compound & symmetry & case & method & remark & cell volume per atom [A^3/atom] & observed \\
\hline
wurtzite GaSb & - & - & r²SCAN+D3(BJ) & - & 28.4 & - \\
PbNbCSn & P3m1 & at 1 GPa & PBE & doubtful & 21.5 & - \\
2H-PbI2 & P-3m1 & - & SevenNet-l3i5+D3(BJ) (machine-learned potential) & - & 42.0 & volume = 41.79 Å³/atom (diffraction) \\
IrCo5 & Cmmm & -1% uniaxial strain along [100] & PBEsol & - & 11.0 & - \\
ZrCu2CaS4 & Pc & - & PBEsol & - & 17.1 & - \\
GeHf2N4 & P2_1/m & - & PET-OMat-S (machine-learned potential) & - & 14.9 & - \\
ordered TiSi0.5Ge0.5 & Pmmm & under biaxial strain of -1.5% in the (001) plane & PBEsol & - & 14.7 & - \\
PbGe & P63mc & -0.75% biaxial strain in the (11-20) plane & LAK & - & 34.2 & - \\
V2CN & P4/mmm & under biaxial strain of -1.6% in the (110) plane & GFN1-xTB (tight binding) & - & 8.3 & - \\
ZrS2 & P63mc & - & r²SCAN+D3(BJ) & - & 23.0 & - \\
Rh3GdB & Pm-3m & - & MACE-MPA-0 (machine-learned potential) & - & 15.0 & volume = 14.64 Å³/atom (diffraction) \\
SnSe2 & Ibam & ε_[100] = +1.5%, uniaxial & PET-OMAD-S+D3(BJ) (machine-learned potential) & - & 28.4 & unstrained SnSe2 (P-3m1): volume = 25.64 Å³/atom (diffraction) \\